Simulation summary

[DFT (r2SCAN)] Mg5S3SeTe (Imm2), at 1 GPa: a-axis length = 4.154 Å, cell parameter along the b axis = 4.154 Å, c lattice constant = 28.84 Å, volumetric mass density = 2.831 g/cm^3, mean NN distance = 2.497 Å, shortest Te nearest-neighbour distance = 2.720 Å
[DFT (r2SCAN)] MgY2Ag (P4/mmm): a-axis length = 3.710 Å, c lattice constant = 7.455 Å, volumetric mass density = 5.016 g/cm^3, mean NN distance = 3.187 Å
[DFT (r2SCAN)] GeSiO4 (Cmmm): a-axis length = 6.045 Å, cell parameter along the b axis = 6.111 Å, c lattice constant = 2.770 Å, volumetric mass density = 5.345 g/cm^3, mean NN distance = 1.803 Å
[DFT (r2SCAN)] Ca2VAsO7 (Cm), -0.5% uniaxial strain along [100]: a-axis length = 7.124 Å, cell parameter along the b axis = 9.298 Å, c lattice constant = 4.936 Å, volumetric mass density = 3.303 g/cm^3, mean NN distance = 1.802 Å, shortest V nearest-neighbour distance = 1.687 Å
[DFT (r2SCAN)] LiScC (F-43m): a-axis length = 5.318 Å, volumetric mass density = 2.822 g/cm^3, mean NN distance = 2.303 Å
[DFT (r2SCAN)] CoCu2Pd2 (P3m1), at 16 GPa: a-axis length = 3.897 Å, c lattice constant = 4.949 Å, volumetric mass density = 10.18 g/cm^3, mean NN distance = 2.404 Å, average Pd-site bond length (11 nearest neighbors) = 2.632 Å
[DFT (r2SCAN)] MgC2 (P4_2/mnm), +1.6% biaxial strain in the (110) plane: a-axis length = 3.959 Å, c lattice constant = 5.013 Å, volumetric mass density = 2.043 g/cm^3, mean NN distance = 1.557 Å, shortest C nearest-neighbour distance = 1.245 Å, maximum first-shell C–neighbour separation r_max = 1.249 Å; vs lab value: unstrained MgC2 (P42/mnm): a = 3.934, c = 5.021 Å (powder, diffraction); unstrained MgC2 (tetragonal, P42/mnm): density = 2.07 g/cm³
[DFT (r2SCAN)] InAu2Sb (Pm), -0.75% uniaxial strain along [010]: a-axis length = 4.179 Å, cell parameter along the b axis = 3.899 Å, c lattice constant = 5.577 Å, volumetric mass density = 11.84 g/cm^3, mean NN distance = 2.802 Å, shortest Sb nearest-neighbour distance = 2.806 Å
[hybrid DFT (HSE06)] AlB2P2As (Imm2), +0.5% biaxial strain in the (100) plane: a-axis length = 3.407 Å, cell parameter along the b axis = 3.454 Å, c lattice constant = 15.30 Å, volumetric mass density = 3.421 g/cm^3, mean NN distance = 2.083 Å, shortest P nearest-neighbour distance = 2.022 Å
[DFT (r2SCAN)] Mg2PbSiSb4 (I-4), -1.6% biaxial strain in the (001) plane: a-axis length = 6.387 Å, c lattice constant = 12.86 Å, volumetric mass density = 4.880 g/cm^3, mean NN distance = 2.679 Å, shortest Si nearest-neighbour distance = 2.581 Å, maximum first-shell Si–neighbour separation r_max = 2.581 Å
[hybrid DFT (HSE06)] CaSnP2O8 (C2/m): a-axis length = 8.069 Å, cell parameter along the b axis = 5.271 Å, c lattice constant = 7.221 Å, volumetric mass density = 3.771 g/cm^3, mean NN distance = 1.633 Å, lattice angle β of the conventional cell = 90.79 degrees
[hybrid DFT (HSE06)] Tl2PdClBr3 (Amm2): a-axis length = 4.402 Å, cell parameter along the b axis = 10.42 Å, c lattice constant = 10.76 Å, volumetric mass density = 5.322 g/cm^3, mean NN distance = 2.673 Å, mean interatomic distance between thallium and its 8 nearest neighbouring atoms = 3.452 Å